DFT results

compound & symmetry & system & functional & remark & result & observed \\
\hline
Gd$_2$IrPdSi$_2$ & Pmc2$_1$, orthorhombic & - & PBE+U & - & lattice constant a 4.339 Å; cell parameter along the b axis 7.456 Å; cell length c 7.076 Å & - \\
LuTaO$_4$ & P2/c, monoclinic & uniaxially strained by -1.5% along [100] & GGA-PBE & doubtful: this method may have relaxed the cell to another structure than the given one & lattice constant a 4.931 Å; cell parameter along the b axis 5.807 Å; cell length c 5.274 Å; crystal density 9.246 g/cm3; average distance from each atom to its closest neighbor 1.981 Å; min. O–1NN distance 1.901 Å & LuTaO4 (M'-type fergusonite, P2/a, P2/c): a = 5.237, b = 5.424, c = 5.058 Å (ceramic, P2/a setting, powder XRD, on the paper's own axes); unstrained LuTaO4 (phase not stated): density = 9.75 g/cm³ \\
BaPO$_3$ & P2$_1$/c, monoclinic & - & GGA-PBEsol & - & lattice constant a 6.179 Å; cell parameter along the b axis 6.790 Å; cell length c 9.956 Å; crystal density 4.106 g/cm3; average distance from each atom to its closest neighbor 1.774 Å; ∠(a, c) of the conventional cell 123.1 ° & - \\
antifluorite Mg2Sn & Fm-3m & - & r2SCAN meta-GGA & - & lattice constant a 6.749 Å; crystal density 3.615 g/cm3; average distance from each atom to its closest neighbor 2.922 Å & a = 6.779 Å (cubic), density = 3.57 g/cm³ (antifluorite) \\
Na$_2$CaOF$_2$ & P4/mmm, tetragonal & uniaxially strained by +0.5% along [001] & GGA-PBE & - & lattice constant a 4.703 Å; cell length c 4.618 Å; crystal density 2.277 g/cm3; average distance from each atom to its closest neighbor 2.309 Å; min. Ca–1NN distance 2.309 Å; maximum distance from Ca to its first-shell neighbors 2.352 Å & - \\
PtNiGa2 & P4/mmm & - & GGA-PBEsol & - & lattice constant a 3.000 Å; crystal density 12.21 g/cm3; average distance from each atom to its closest neighbor 2.556 Å & - \\
ordered Hf$_{0.5}$Ti$_{1.5}$N & Amm2, orthorhombic & under biaxial strain of +0.5% in the (010) plane & GGA-PBEsol & - & lattice constant a 3.080 Å; cell parameter along the b axis 6.932 Å; cell length c 7.246 Å; crystal density 7.515 g/cm3; average distance from each atom to its closest neighbor 2.095 Å; min. N–1NN distance 2.076 Å & - \\
monoclinic Li$_2$ZrO$_3$ & - & - & GGA-PBE & - & lattice constant a 5.446 Å; cell parameter along the b axis 9.077 Å; cell length c 5.451 Å; crystal density 4.089 g/cm3; average distance from each atom to its closest neighbor 2.083 Å; ∠(a, c) of the conventional cell 112.6 ° & a = 5.427, b = 9.031, c = 5.423 Å (powder X-ray diffraction, on the paper's own axes), density = 4150 kg/m³, or 4.15 g/cm³ (298 K, theoretical density) \\
Ag$_3$BO$_3$ & R32, rhombohedral & uniaxially strained by -2.4% along [0001] & r2SCAN meta-GGA & - & lattice constant a 10.14 Å; cell length c 3.107 Å; crystal density 6.887 g/cm3; average distance from each atom to its closest neighbor 1.720 Å; min. B–1NN distance 1.375 Å; maximum distance from B to its first-shell neighbors 1.375 Å & unstrained Ag3BO3 (R32): a = 9.873, c = 3.381 Å (single crystal, X-ray diffraction) \\
ordered Si$_{0.5}$Ge$_{0.5}$ & P3m1, trigonal & pressure: 1 GPa & GGA-PBEsol & - & lattice constant a 3.916 Å; cell length c 9.583 Å; crystal density 3.943 g/cm3; average distance from each atom to its closest neighbor 2.380 Å; min. Ge–1NN distance 2.397 Å; maximum distance from Ge to its first-shell neighbors 2.446 Å & - \\
MoFeSn & P63/mmc & -2% biaxial strain in the (0001) plane & GGA-PBEsol & - & lattice constant a 4.374 Å; cell length c 5.399 Å; crystal density 10.04 g/cm3; average distance from each atom to its closest neighbor 2.583 Å; min. Mo–1NN distance 2.700 Å; maximum distance from Mo to its first-shell neighbors 2.863 Å & - \\
Pb6ZnSe7 & R-3m & +2.4% uniaxial strain along [0001] & GGA-PBEsol & - & lattice constant a 4.187 Å; cell length c 74.54 Å; crystal density 8.193 g/cm3; average distance from each atom to its closest neighbor 2.978 Å; min. Zn–1NN distance 2.761 Å; maximum distance from Zn to its first-shell neighbors 2.761 Å & - \\
L10 NiFe & P4/mmm, tetragonal & under biaxial strain of -2% in the (001) plane & GGA-PBEsol & - & lattice constant a 2.423 Å; cell length c 3.594 Å; crystal density 9.011 g/cm3; average distance from each atom to its closest neighbor 2.423 Å; min. Fe–1NN distance 2.423 Å; maximum distance from Fe to its first-shell neighbors 2.483 Å & unstrained NiFe (tetrataenite, P4/mmm): density = 8.275 g/cm³ (calculated from cell); unstrained NiFe (tetrataenite, tetraauricupride type, P4/mmm): a = 2.533, c = 3.582 Å (primitive tetragonal cell, Z=1) \\
B$_5$P$_3$As$_2$ & R3m, rhombohedral & - & GGA-PBEsol & - & lattice constant a 3.270 Å; cell length c 40.06 Å; crystal density 3.985 g/cm3; average distance from each atom to its closest neighbor 1.973 Å; min. P–1NN distance 1.944 Å; maximum distance from P to its first-shell neighbors 1.993 Å & - \\
Li2Ni3O3F2 & I4/mmm & - & PBE+U & - & lattice constant a 2.949 Å; cell length c 20.85 Å & - \\
GaAlNP & R3m, rhombohedral & - & GGA-PBE & - & lattice constant a 3.550 Å; cell length c 17.53 Å; crystal density 3.689 g/cm3; average distance from each atom to its closest neighbor 2.050 Å & - \\